Computed values

With MACE-MPA-0 (machine-learned potential), we obtain for cubic BaF2 (Fm-3m, cubic) (-2% biaxial strain in the (110) plane) (remark: without LO-TO splitting) a highest phonon wavenumber at q = 0 (without LO–TO splitting) of 254 cm⁻¹. Experiment gives unstrained BaF2 (fluorite, Fm-3m) a highest zone-centre phonon of 240.9 cm⁻¹ (single crystal, 300 K, Raman spectroscopy).

Calculations on AlCrTiC (P-3m1, trigonal) (+1% biaxial strain in the (0001) plane) with DFT (PBE) yield a lattice strain perpendicular to the (0001) planes of -0.573 %.

With DFT (PBEsol), we obtain for MnAu2 (I4/mmm) a magnetization M of 1.32 μB per atom. Experiment gives MnAu2 (I4/mmm) a saturation moment per atom of 1.16 μB (tetragonal, in a saturating field, field-induced ferromagnetic state, extrapolated to infinite field and 0 K, magnetization).

Calculations on Al2BiBr (Cm) with PBE+D3(BJ) yield a mean first-shell distance ⟨R⟩ for the Bi site of 2.817 Å.

With PET-MAD-S 1.6 (machine-learned potential), we obtain for Zn4SeTe3 (I-42m) a B0 of 50 GPa.

Calculations on Ge7Si3 (R3m, rhombohedral) (+0.8% biaxial strain in the (10-10) plane) with Tersoff (force field) yield an energy relative to the unstrained structure of 1.567 meV/atom and a direction-averaged in-plane stress σip (positive for tension) of 1.419 GPa.

With DFT (PBE), we obtain for TiZrC2 (P4/mmm) (on the lattice of TiTaC2) a Debye temperature ΘD from the average sound velocity of 849.2 K.

Calculations on Ge5Si3 (P3m1, trigonal) with DFT (LDA) (remark: without LO-TO splitting) yield a highest phonon wavenumber at q = 0 (without LO–TO splitting) of 485 cm⁻¹.

Calculations on CdBaPF (P4/nmm, tetragonal) (+4.5% biaxial strain in the (001) plane, other dimensions held) with DFT (LDA) (remark: without LO-TO splitting) yield a highest phonon wavenumber at q = 0 (without LO–TO splitting) of 270 cm⁻¹.

With DFT (PBEsol), we obtain for CsInCl4 (P42/nmc) (at 2 GPa) a (V − V0)/V0 of -14.24 %.

Calculations on SnCu3 (Pmmn, orthorhombic) (+0.8% biaxial strain in the (001) plane) with MACE-MPA-0 (machine-learned potential) yield an atomic volume of 14.5 Å³ per atom. In experiments on unstrained SnCu3 (Pmmn), the volume is 14.05 Å³/atom (diffraction).

With PBE+U, we obtain for Rb2CdCoF6 (Cmmm) an E_form of -2.67 eV/atom.

With AM05, we obtain for TaHfSi (Pnma, orthorhombic) an E_form of -0.77 eV/atom.

Calculations on BiSb3SeTe5 (Cm, monoclinic) (-3% biaxial strain in the (001) plane, other dimensions held) with HSE03 yield a calculated direct band gap of 0.298 eV.

With PET-OMat-S (machine-learned potential), we obtain for Bi2NiAlO6 (R3) a B0 of 113 GPa.

Calculations on MgPbSe2 (R3m, rhombohedral) with rev-vdW-DF2 yield a density of 5.550 g/cm3, a mean nearest-neighbour (NN) spacing of 2.668 Å, a unit-cell parameter a of 4.179 Å, a c lattice constant of 23.11 Å and a ⟨d⟩ from the Mg site to its 4 NNs of 2.595 Å.

Calculations on a two-dimensional structure of PtSnSe4 (-2% biaxial strain in its plane) with DFT (PBEsol) yield a valence band maximum below the vacuum level of 5.28 eV.

Calculations on In4Te2SeS (P3m1) with PBE+D3(BJ) yield a c44 of 6.94 GPa and a Poisson's ratio (Hill) of 0.294.

Calculations on SrAu4P2 (R-3m, rhombohedral) with DFT (PBEsol) yield an E_form of -0.29 eV/atom.

Calculations on AgCuIn2S4 (I-4) with DFT (PBE) (remark: doubtful) yield a mean nearest-neighbour (NN) spacing of 2.409 Å.

Calculations on 6H-SiC (P63mc) (+1% biaxial strain in the (0001) plane) with GW (G0W0 from PBE) yield a calculated bandgap of 2.79 eV. As measured, unstrained SiC (6H, P63mc) has a band gap of 2.86 eV (298 K, indirect).

Calculations on H2CdO2 (P-3m1) (-0.8% biaxial strain in the (0001) plane) with PBE+D3(BJ) yield an energy relative to the unstrained structure of 0.702 meV/atom and a direction-averaged in-plane stress σip (positive for tension) of -1.148 GPa.

Calculations on NiPtZr2Si4 (Pm, monoclinic) with DFT (PBEsol) yield an electronic density of states near the Fermi level (within about 0.2 eV) of 0.290 states/eV per atom.

With AM05, we obtain for TaSbO5 (Pm, monoclinic) (+1.2% uniaxial strain along [010]) a calculated direct band gap of 1.490 eV.